## NbTa3CN3 (space group P3m1)
LDA results
volume: 10.7 Å³ per atom

## InGeO3 (space group P-31m, #162)
r2SCAN+D3(BJ)-ATM results
volume: 14.5 Å³ per atom

## ZnPdSr (space group P-6m2, #187)
PBEsol results
volume: 23.2 Å³ per atom

## TiCaF6 (space group C2/m, #12)
r2SCAN results
volume: 17.5 Å³ per atom
measured: TiCaF6 (R-3m): volume 16.99 Å³/atom (diffraction)

## HgCdSTe (space group R3m, #160), (10-10) biaxial strain, ε = -2.4%
MACE-MPA-0 (machine-learned potential) results
volume: 30.9 Å³ per atom

## Ni3SrSi2 (space group P6/mmm, #191)
revTPSS results
volume: 14.5 Å³ per atom

## ScIn3S6 (space group R3)
SevenNet-l3i5 (machine-learned potential) results
volume: 22.5 Å³ per atom

## AgScSe2 (space group C2/m, #12)
PET-OMat-S+D3(BJ) (machine-learned potential) results
volume: 22.6 Å³ per atom

## Cs2SiF6 (space group Fm-3m, #225)
LDA results
volume: 17.5 Å³ per atom
measured: volume 19.52 Å³/atom (diffraction)

## SnCdCu2S2Te2 (space group Fmm2, #42), under 1 GPa
r2SCAN results
volume: 25.0 Å³ per atom

## NiSc2Mg2 (space group I4/mmm, #139)
LDA results
volume: 18.9 Å³ per atom

## Sr2AuN (space group R-3m)
r2SCAN results
volume: 24.3 Å³ per atom
measured: Sr2AuN (Cmcm): volume 23.61 Å³/atom (diffraction)

## MgHfO3 (space group R3c)
HSE06 results
volume: 11.4 Å³ per atom

## AuCaGe (space group P6_3/mmc, #194)
GAM results
remark: doubtful: it relaxed to a cell whose proportions differ from the given one's by over 8%
volume: 23.0 Å³ per atom
measured: AuCaGe (Pnma): volume 20.76 Å³/atom (diffraction)

## PbGa2HgCl4 (space group C2/m, #12)
PBEsol results
volume: 26.2 Å³ per atom

## MoNb2TaP4 (space group P3m1, #156)
PBEsol results
volume: 15.2 Å³ per atom